Calculated properties

Compound  Space group  Case  Method  Remark  Result  measured
SeTe3TiZr  Pm, #6  Sb_Te (site 3 of 6), 16.7% Sb  PBE+D3(BJ)  -  density of states within about 0.4 eV of the Fermi level 0.461 states/eV per atom  -
AlAsInSb  P3m1, #156  (11-20) facet, 6.5 Å film  DFT (LDA)  -  electron affinity 4.54 eV  -
Hf2S3Se5Zr2  -  two-dimensional structure  DFT-PBEsol  -  formation energy -1.41 eV/atom  -
alpha-quartz O2Si  -  (0001) facet, 5.5 Å film  DFT-PBEsol  -  mean distance to the nearest neighbour 1.586 Å; distance between the film's outermost nuclei 4.516 Å; shortest distance between two atoms 1.530 Å  -
tin oxide (SnO2)  P3121, #152  -  MACE-MPA-0 (machine-learned potential)  -  formation energy -1.48 eV/atom  SnO2 (cassiterite, P42/mnm): formation enthalpy = -580.74 kJ/mol (298 K)
GaAl3P2As2  Pm  neutral P-on-Al antisite (site 3 of 3), 32-atom cell  HSE06@PBE  -  calculated widest gap near the Fermi level 0.984 eV; calculated gap between filled and empty levels 0.544 eV  -
HfSnO4  I41md  (110) surface, 9.6 Å film  DFT-PBEsol  -  surface energy 1.37 J/m2  -
intermetallic Au3AgIn  P3m1, #156  Va_Au⁰ (next to 2 Ag, 6 Au and 3 In), 30-atom cell, from the pure elements  PET-OMat-S (machine-learned potential)  -  formation energy 0.64 eV  -
MnP-type NiSi  Pnma, #62  (100) facet, 13.0 Å film  DFT (LDA)  -  calculated band gap 0.00 eV  bulk NiSi (Pnma): band gap = 0 eV (a metal, no gap)
alpha-Sc  -  (0001) facet, 7.6 Å film  DFT-PBEsol  -  calculated band gap 0.00 eV  bulk Sc (P63/mmc): band gap = 0 eV (a metal, no gap)
intermetallic PdAl2  Fm-3m, #225  (111) facet, 10.3 Å film  AM05  doubtful  density of states within about 0.2 eV of the Fermi level 0.474 states/eV per atom  -
intermetallic LaGa2  P6/mmm, #191  (10-11) facet, 5.7 Å film  DFT (LDA)  doubtful  density of states within about 0.2 eV of the Fermi level 0.321 states/eV per atom  -